Formula; Symmetry; Case; Method; Remark; Result; experiment
potassium silicide; P3m1; -; vdW-DF-cx; -; E_form 0.00 eV per atom; -
Fe3Ge; Fm-3m; -; DFT-PBEsol; -; net magnetization 1.28 μB/atom; saturation moment per atom = 1.323 μB (saturation magnetisation)
Ba2ZnAl; R3m; -; HISS; -; lowest optical-branch frequency at the BZ center (negative for an imaginary mode) 49.21 cm^-1; -
Sr2Ag6AlGa3; P-6m2; -; DFT-HSE06; -; average volume per atom 21.2 Å^3/atom; -
CaMgPH; R-3m; +2% biaxial strain in the (11-20) plane; DFT-r2SCAN; without LO-TO splitting; ω_max(Γ) 1156 cm^-1; -
Ca2Mg3Ag; R-3m; -; DFT-PBEsol; doubtful; density of states N(E) averaged over approximately EF ± 0.2 eV 0.678 states/eV per atom; -
BaRu2O6; P-31m; using the CaRu2O6 cell parameters; DFT-r2SCAN; -; density of states N(E) averaged over approximately EF ± 0.2 eV 0.538 states/eV per atom; -
Fe3Cu; P63/mmc; -; MVS; -; net magnetization 2.14 μB/atom; -
In2Mg; I4/mcm; -; DFT-HSE06; -; calculated band gap 0.00 eV; -
GaAlTe2Se; Cc; -; DFT-HSE06; -; E_form -0.61 eV per atom; -
BaMoSe4; I41/a; -; DFT-PBEsol; -; hole effective mass mh* harmonically averaged over directions 0.793 m_0; -
GaAl3N4; P3m1; +2.4% uniaxial strain along [0001]; DFT-HSE06; -; calculated band gap 4.45 eV; Al0.75Ga0.25N (alloy, wurtzite, P63mc): band gap = 5.25 eV (film, 300 K, deep-UV photoluminescence)